DFT results

C6H4BrNO (P21)
functional: HSE06+D3
remark: doubtful: it relaxed to a cell whose proportions differ from the given one's by over 8%
average volume per atom: 12.7 Å3/atom
experiment: volume 11.84 Å³/atom (100 K, diffraction)

Pd9Ni2Au (P4/mmm)
functional: r2SCAN-L
magnetic moment: 0.34 μB per atom